Compound; Space group; Case; Functional; Remark; Result; observed
Ba₂PtPdGa₆; R3̄m, no. 166; (112̄0) face, 9.8 Å thick film; r2SCAN; doubtful: the cells may differ in a second way, such as a distortion that only some of them made, so their differences needn't come from the stated change; work function 3.83 eV; -
Ta₆NbVC₄; P3m1, no. 156; neutral C vacancy (Vac_C) (site 2 of 4), supercell of 48 atoms; r2SCAN+D3(BJ)-ATM; doubtful: the moment doesn't fit the electron count, so bands are partly filled on this k-mesh; "net spin moment of the cell 1.521 μB; largest spin moment on one atom 0.579 μB"; -
Mg₁₄ZrAl; Amm2, no. 38; substitutional Pb on the Mg site (Pb_Mg) (site 5 of 7), 1 out of 28; HISS; -; density of states within about 0.4 eV of the Fermi level 0.388 states/eV per atom; -
Li4OsH6; R-3c; Rh substituting for Os, 1 in 4; PBEsol; doubtful; "net spin moment of the cell 0.407 μB; largest spin moment on one atom 0.093 μB"; -
Pb₃Hf₂SnO₉; P3m1, no. 156; substitutional P on the O site (P_O) (site 2 of 3), 1 out of 18; PBEsol; doubtful; "net spin moment of the cell 0.125 μB; largest spin moment on one atom 0.054 μB"; -
Zr₂Ti₂C₃; C2/m, no. 12; (001) face, 10.5 Å thick film; WC; doubtful: it includes the strain energy of another functional's geometry; surface energy 2.27 J/m2; -
Rb2PdO2; Cmc21; (010) surface, 11.2 Å film; r2SCAN; -; calculated smallest direct gap 0.818 eV; -
GeSb₂Se₂Te₂; R3̄m, no. 166; (101̄1) face, 10.6 Å thick film; PBEsol; doubtful: the gap is so narrow that the bands may be crossed or inverted; calculated smallest direct gap 0.135 eV; -
Nb8Ni; I4/mmm; (100) surface, 19.1 Å film; PBEsol; -; calculated band gap 0.00 eV; -
SrPtSb; P-6m2; (11-20) surface, 9.0 Å film; PBEsol; -; calculated band gap 0.00 eV; -
Sc₃PdO; I4/mcm, no. 140; (100) face, 12.1 Å thick film; PBEsol; -; work function 2.83 eV; -
ordered Mg₀.₅Cd₀.₅S₀.₅Se₀.₅; Pm, no. 6; (010) face, 6.2 Å thick film; PBEsol; -; surface energy 0.50 J/m2; -
MgPb₂S₂Se; P3m1, no. 156; (112̄0) face, 6.1 Å thick film; r2SCAN+rVV10; -; calculated smallest direct gap 1.163 eV; -
La₃Ag₃In; P1̄, no. 2; (001) face, 14.6 Å thick film; HSE06; -; work function 3.03 eV; -
Sc₃HfSn₂C₂; P3m1, no. 156; (112̄0) face, 8.3 Å thick film; HISS; -; density of states within about 0.2 eV of the Fermi level 0.252 states/eV per atom; -
Zr₆C₃O₂; C2/m, no. 12; (110) face, 14.1 Å thick film; HSE06; doubtful: it includes the strain energy of another functional's geometry; surface energy 2.61 J/m2; -
Al₇P₂As₃Sb₂; R3m, no. 160; neutral native Al interstitial (Alᵢ), supercell of 56 atoms; PBEsol; doubtful; "net spin moment of the cell 0.089 μB; largest spin moment on one atom 0.013 μB"; -
ordered Zr₂CTe₀.₅Se₀.₅; P6̄m2, no. 187; (112̄0) face, 3.5 Å thick film; HSE06; -; calculated band gap 0.00 eV; -
Sn₄AsTe₇; P3̄m1, no. 164; substitutional P on the Te site (P_Te) (site 4 of 4), 1 out of 21; rVV10; -; density of states within about 0.4 eV of the Fermi level 0.523 states/eV per atom; -
Rb₂AgNbS₄; Fddd, no. 70; (100) face, 5.8 Å thick film; HSE06; -; ionization energy 4.30 eV; -
PtAuGa₂; P3̄m1, no. 164; substitutional Si on the Ga site (Si_Ga), x_Si = 16.7%; PBEsol; -; density of states within about 0.4 eV of the Fermi level 0.395 states/eV per atom; -
BaAl₂Ge₂; I4/mmm, no. 139; (100) face, 6.4 Å thick film; MACE-MPA-0 (machine-learned potential); -; surface energy 0.74 J/m2; -
CaPdCuGa2; I-4m2; (100) surface, 4.2 Å film; PBEsol; -; surface energy 1.06 J/m2; -
2H-SnS₂; P3̄m1, no. 164; isolated sheet, 2 ML; r2SCAN+rVV10; -; electron affinity 5.18 eV; SnS2 (P-3m1): electron affinity = 4.16 eV (single crystal, 300 K, slight surface contamination, possible band bending, XPS and IPES)
Sc₅Ga₂Si; Fmmm, no. 69; substitutional Mg on the Sc site (Mg_Sc) (11-fold site), 1 out of 20; PBEsol; -; density of states within about 0.4 eV of the Fermi level 1.043 states/eV per atom; -
double perovskite La₂CoMnO₆; P2₁/c, no. 14; -; HSE06; -; "lattice constant a 5.490 Å; lattice constant b 5.519 Å; lattice constant c 9.483 Å; density 6.891 g/cm³; mean distance to the nearest neighbour 2.017 Å; β of the conventional cell 125.1 °"; a = 5.522, b = 5.486 Å (polycrystal, X-ray powder diffraction, on the paper's own axes)
ordered Cd₀.₆Hg₀.₄Te; Cm, no. 8; neutral antisite Cd on the Hg sublattice (Cd_Hg), 30-atom cell, chemical potentials of the pure elements; LDA; doubtful: it includes the strain energy of another functional's geometry; defect formation energy -0.44 eV; -
rhombohedral BiFeO₃; -; substitutional B on the Fe site (B_Fe), 1 out of 8; PBEsol; -; substitution energy -1.85 eV; -
Cu₂ZrS₃; C2/m, no. 12; (001) face, 19.2 Å thick film; HSE06; -; electron affinity 3.87 eV; -
CoCu5Al; I4mm; (100) surface, 6.5 Å film; PBEsol+DMFT; -; "largest lasting moment of a d shell in the paramagnet 1.732 μB; largest instantaneous moment of a d shell 1.898 μB"; -
Zr₈N₂O; C2/m, no. 12; (010) face, 11.5 Å thick film; HSE06; -; work function 2.92 eV; -
SrMg₂Pt; Cmcm, no. 63; -; PET-MAD-S 1.6 (machine-learned potential); without LO-TO splitting; top optical phonon 268 cm-1; -